DFT results

* beta-silver bismuth selenide: vdW-DF-cx volume 24.6 Å³/atom; vs observed: volume = 24.77 Å³/atom (diffraction)
* SnSi<sub>5</sub>C<sub>6</sub> (R3, #146), -2.25% [1-100] uniaxial strain: DFT-PBE volume 11.2 Å³/atom
* AgCrSnO4 (Imma): PBE+U volume 13.2 Å³/atom
* EuNi<sub>2</sub>GaSi (I4mm, #107): PET-OMat-S (machine-learned potential) volume 16.6 Å³/atom
* Zr<sub>2</sub>V<sub>3</sub>C<sub>2</sub>N<sub>3</sub> (I4mm, #107): DFT-PBE volume 10.5 Å³/atom
* Mg<sub>2</sub>AgCd (Fm-3m, #225): DFT-PBEsol volume 18.8 Å³/atom
* CoRuV<sub>4</sub> (P4/mmm, #123): DFT-PBEsol volume 14.7 Å³/atom
* Cu (copper): SevenNet-l3i5 (machine-learned potential) volume 11.8 Å³/atom; vs observed: volume = 11.81 Å³/atom (diffraction)
* Ni<sub>3</sub>Sn<sub>2</sub>Sb<sub>2</sub> (C2/m, #12): PET-OMat-S (machine-learned potential) volume 18.5 Å³/atom
* monoclinic ZrO2 (P21/c), -0.75% biaxial strain in the (010) plane: PET-OMat-S (machine-learned potential) volume 11.9 Å³/atom; vs observed: unstrained ZrO2 (P21/c): volume = 11.72 Å³/atom (diffraction)
* NbTi<sub>2</sub>W<sub>3</sub>N<sub>6</sub> (P3m1, #156): PET-OMAD-S (machine-learned potential) volume 9.9 Å³/atom
* GaAlN<sub>2</sub> (P3m1, #156), -2% (0001) biaxial strain: DFT-PBE volume 10.9 Å³/atom
* MgZnGe2O6 (R3): PBE+D3(BJ) volume 10.2 Å³/atom
* SrZn<sub>2</sub>PAs (P4mm, #99): DFT-r2SCAN volume 24.0 Å³/atom
* BaMoS3 (P63/mmc), -1.6% biaxial strain in the (11-20) plane: DFT-PBEsol volume 21.5 Å³/atom
* Ti<sub>3</sub>Co<sub>3</sub>Ge<sub>2</sub>Si (P-6, #174), +2.4% [1-100] uniaxial strain: DFT-PBEsol volume 13.2 Å³/atom
* Sc<sub>3</sub>InN<sub>4</sub> (P-43m, #215), -0.5% (111) biaxial strain: DFT-PBE volume 14.9 Å³/atom
* Na<sub>2</sub>TaNbO<sub>6</sub> (R3, #146), pressurized to 4 GPa: MACE-MPA-0 (machine-learned potential) volume 12.0 Å³/atom
* W<sub>6</sub>Ag (Fmmm, #69), -0.8% (100) biaxial strain: GFN1-xTB (tight binding) volume 17.3 Å³/atom
* Sr2PbSnO6 (I4/m): DFT-r2SCAN volume 14.1 Å³/atom
* PtFeCo3Ni3 (P4mm), -0.5% biaxial strain in the (001) plane: EAM (force field) volume 11.3 Å³/atom
* PtSnSe (P2<sub>1</sub>3, #198): MACE-MPA-0 (machine-learned potential) volume 21.6 Å³/atom
* NdAuPb (P63mc): SevenNet-0 (machine-learned potential) volume 27.1 Å³/atom
* HfSnP<sub>2</sub>I<sub>2</sub> (Pm, #6), -2% (100) biaxial strain: optB88-vdW volume 30.1 Å³/atom
* Ga2AlAs3 (I-4m2): GFN1-xTB (tight binding) volume 23.2 Å³/atom
* Fe7Co (Im-3m), +2% biaxial strain in the (001) plane: EAM (force field) volume 11.8 Å³/atom
* Y<sub>5</sub>Pb<sub>3</sub> (P6<sub>3</sub>/mcm, #193), +2% (10-10) biaxial strain: DFT-PBEsol volume 29.2 Å³/atom
* Ag<sub>4</sub>Te<sub>3</sub> (R-3m, #166): DFT-PBEsol volume 23.5 Å³/atom
* PdAuSn<sub>8</sub> (C222, #21): DFT-PBE volume 26.1 Å³/atom
* CdMnSe<sub>2</sub> (C2/m, #12), +1% (010) biaxial strain: PET-OMat-S (machine-learned potential) volume 22.3 Å³/atom
* Cs2FeCl4 (I4/mmm): DFT-PBEsol volume 29.3 Å³/atom
* ScNbO<sub>4</sub> (scandium niobate) (P-4m2, #115): DFT-PBE volume 10.8 Å³/atom